Calculated properties

We ran DFT (r2SCAN) on the (010) surface of CoAsS (space group Pca21) (ending in S over Co, from the bulk band edges) and found that its CBM depth below vacuum is 4.7 eV.
When the (010) surface of clinoenstatite-type magnesium metagermanate (terminated by 2 O over Mg, from the bulk band edges) is calculated with hybrid DFT (HSE06), the CBM depth below vacuum is 3.3 eV.
When the (001) surface of Sr4Sn3O10 (space group I4/mmm) (ending in O over Sr, from the bulk band edges) is calculated with hybrid DFT (HSE06), the CBM depth below vacuum is 1.9 eV.
We ran hybrid DFT (HSE06) on the (101) surface of CaWO4 (space group I41/amd) (ending in Ca over 2 O, from the bulk band edges) and found that its CBM depth below vacuum is 1.4 eV.
We ran r2SCAN+rVV10 on the (01-18) surface of HgCdS2 (space group R3m) (ending in HgCdS2 over HgCdS2, from the bulk band edges) and found that its CBM depth below vacuum is 5.5 eV.
When the (121) surface of Au2SrO4 (space group I4_1/a) (terminated by Au over O, from the bulk band edges) is calculated with hybrid DFT (HSE06), the CBM depth below vacuum is 3.8 eV.
When the (112) surface of scheelite-type silver pertechnetate (terminated by O over O, O and O, from the bulk band edges) is calculated with DFT (r2SCAN), the CBM depth below vacuum is 5.6 eV.
When the (10-11) surface of CdI2-type germanium diiodide (terminated by I over Ge, from the bulk band edges) is calculated with r2SCAN+rVV10, the CBM depth below vacuum is 3.8 eV.
We ran hybrid DFT (HSE06) on the (11-1) surface of baddeleyite-type niobium oxynitride (terminated by O over N, from the bulk band edges) and found that its CBM depth below vacuum is 4.5 eV.
We ran hybrid DFT (HSE06) on the (211) surface of cubic Sn2K2O3 (terminated by KSn (out of KSnO) over 2 O, from the bulk band edges) and found that its CBM depth below vacuum is 1.7 eV.
When the (0001) surface of SnS2 (space group R-3m) (ending in S over Sn, from the bulk band edges) is calculated with hybrid DFT (HSE06), the CBM depth below vacuum is 5.0 eV. When SnS2 (P-3m1) is measured, the electron affinity is 4.16 eV (single crystal, 300 K, slight surface contamination, possible band bending, XPS and IPES).
When the (110) surface of alpha-calcium fluoride (terminated by CaF2 over CaF2, from the bulk band edges) is calculated with DFT (r2SCAN), the CBM depth below vacuum is -0.4 eV.
When the (110) surface of Sr6PtC2N7 (space group P2_12_12) (terminated by Sr over N, Sr, N and 2 N, from the bulk band edges) is calculated with hybrid DFT (HSE06), the CBM depth below vacuum is 1.5 eV.
When the (100) surface of SrTe3O8 (space group P4_2/m) (terminated by a half layer of O over O and 2 O, from the bulk band edges) is calculated with DFT (r2SCAN), the CBM depth below vacuum is 4.7 eV.
We ran DFT (r2SCAN) on the (010) surface of BiLaSrBaO6 (space group P-1) (terminated by O over O and O, from the bulk band edges) and found that its CBM depth below vacuum is 3.3 eV.
We ran hybrid DFT (HSE06) on the (010) surface of NiNdB5O10 (space group P2_1/c) (terminated by a half layer of O over 2 B (out of NiB2O2), O, BO (out of BO2), O (out of BO2), NiO2 (out of NiB2O2), O, a half layer of O, NdB2, O, O, O, O, NdB2, 2 O, O, NiB2O2, O, BO2 and BO2, from the bulk band edges) (remark: 4f levels left out) and found that its CBM depth below vacuum is 2.9 eV.
When the (001) surface of Ba3NF3 (space group P2_1/m) (terminated by Ba over F, from the bulk band edges) is calculated with hybrid DFT (HSE06), the CBM depth below vacuum is 0.7 eV.
When the (210) surface of NaCl-type calcium telluride (terminated by CaTe over CaTe, from the bulk band edges) is calculated with hybrid DFT (HSE06), the CBM depth below vacuum is 2.7 eV. Measurements on CaTe (Fm-3m) find an electron affinity of 3.53 eV (temperature dependence of conductivity and thermionic emission).
We ran hybrid DFT (HSE06) on the (011) surface of FeAlF5 (space group Immm) (ending in F over AlF, from the bulk band edges) and found that its CBM depth below vacuum is 5.5 eV.
We ran DFT (r2SCAN) on the (10-10) surface of WY2Ba3O9 (space group P-3m1) (terminated by a half layer of O over BaY, from the bulk band edges) and found that its CBM depth below vacuum is 3.0 eV.
When the (100) surface of ZnCaO2 (space group Pna2_1) (terminated by CaO over Zn, from the bulk band edges) is calculated with DFT (r2SCAN), the CBM depth below vacuum is 1.9 eV.
When the (310) surface of Pb4ZrTi3O12 (space group I4mm) (ending in half a plane of O over Pb2Ti2O2, from the bulk band edges) is calculated with DFT (r2SCAN), the CBM depth below vacuum is 3.7 eV.
We ran hybrid DFT (HSE06) on the (10-10) surface of ordered Mg0.125Zn0.875O (space group P3m1) (terminated by Zn2O2 over MgZnO2, from the bulk band edges) and found that its CBM depth below vacuum is 4.3 eV.
We ran hybrid DFT (HSE06) on the (001) surface of SrLaGaS4 (space group P21/m) (ending in Sr over S, from the bulk band edges) and found that its CBM depth below vacuum is 1.7 eV.
When the (110) surface of barium samarium niobate (space group Fm-3m) (terminated by 2 O over Ba2SmNbO2, from the bulk band edges) is calculated with hybrid DFT (HSE06) (remark: 4f levels left out), the CBM depth below vacuum is 2.0 eV.
We ran hybrid DFT (HSE06) on the (010) surface of Ag3SbS4 (space group Pmn21) (ending in 2 S over 2 Ag, from the bulk band edges) and found that its CBM depth below vacuum is 5.0 eV.
We ran DFT (r2SCAN) on the (100) surface of Bi2Ga4O9 (space group Pbam) (ending in Bi over GaO, from the bulk band edges) and found that its CBM depth below vacuum is 2.0 eV.
When the (311) surface of Lu2BaO4 (space group Fd-3m) (terminated by a half layer of Lu over 2 O, from the bulk band edges) is calculated with hybrid DFT (HSE06), the CBM depth below vacuum is 0.5 eV.
We ran hybrid DFT (HSE06) on the (10-1) surface of C13H11CdCl2NO5 (space group P2_1) (terminated by H over H (out of HCl), CN, H (out of C2H), C2H2 (out of C2H3), 3 C, H, H (out of C2H3), 2 C (out of C2H), Cl (out of HCl) and Cl, from the bulk band edges) and found that its CBM depth below vacuum is 1.2 eV.
When the (10-1) surface of AgRuS2O8 (space group C2/m) (terminated by O over 3 O, from the bulk band edges) is calculated with DFT (r2SCAN), the CBM depth below vacuum is 5.7 eV.
When the (110) surface of ScBiBa2O6 (space group Fm-3m) (terminated by a half layer of O over Ba2BiScO2, from the bulk band edges) is calculated with hybrid DFT (HSE06), the CBM depth below vacuum is 3.9 eV.
We ran hybrid DFT (HSE06) on the (100) surface of MgSrAsF (space group P4/nmm) (terminated by MgSrAsF over MgSrAsF, from the bulk band edges) and found that its CBM depth below vacuum is 2.1 eV.